DFT results

According to PBEsol, BaO6V2 [C2/m] has a calculated band gap Eg of 2.87 eV.
According to HSE06, CaGeTe2 [R-3m] (at 4 GPa) has a calculated band gap Eg of 2.01 eV.
At the HSE06 level, La2O5Te2Zr2 [I4/mmm] (at 12 GPa) shows a calculated band gap Eg of 1.28 eV.
At the DD-r2SCANH level, Ruddlesden-Popper O4Sr2Ti (+1.2% shear deformation between [110] and [001]) shows a calculated band gap Eg of 4.30 eV. In the lab, unstrained O4Sr2Ti (K2MgF4-type layered perovskite, I4/mmm) shows a band gap of 3.46 eV (powder, diffuse reflectance spectroscopy).
At the HSEsol level, Mg2Si2Y [P4/mmm] (under biaxial strain of -0.8% in the (001) plane) shows a calculated band gap Eg of 0.00 eV.
At the LDA level, AsSiTa [P4/nmm] shows a calculated band gap Eg of 0.00 eV.
At the OFR2 level, AgGa2Ti [P4/mmm] shows a calculated band gap Eg of 0.00 eV.
At the vdW-DF3-opt1 level, O5V2 [P-1] shows a calculated band gap Eg of 1.75 eV. When O5V2 (orthorhombic alpha-O5V2, Pmmn) is measured, the optical gap is 2.47 eV (powder, UV-Vis absorption).
At the HSE06 level, brownmillerite In2O5Sr2 [Ima2] (under biaxial strain of -1.2% in the (100) plane) shows a calculated band gap Eg of 2.27 eV.
At the PBEsol level, TiV [Cmmm] (using the TiNb cell parameters) shows a calculated band gap Eg of 0.00 eV.
At the HSE06 level, Cs4In4PoTe3 [I4mm] (remark: doubtful: the gap is so narrow that the bands may be crossed or inverted) shows a calculated band gap Eg of 0.14 eV.
According to optB88-vdW, Sn2Si3C4Ge [R3m] (at 6 GPa) has a calculated band gap Eg of 0.00 eV.
According to HSE06, LaAgCuGa3 [P-6m2] has a calculated band gap Eg of 0.00 eV.
At the HISS level, Au2MoRu2Ta [Amm2] shows a calculated band gap Eg of 0.00 eV.
According to r2SCAN+SOC, CrRh4 [I4/m] has a calculated band gap Eg of 0.00 eV.
According to r2SCAN+rVV10+SOC, AsMnS4 [C2/m] has a calculated band gap Eg of 0.00 eV.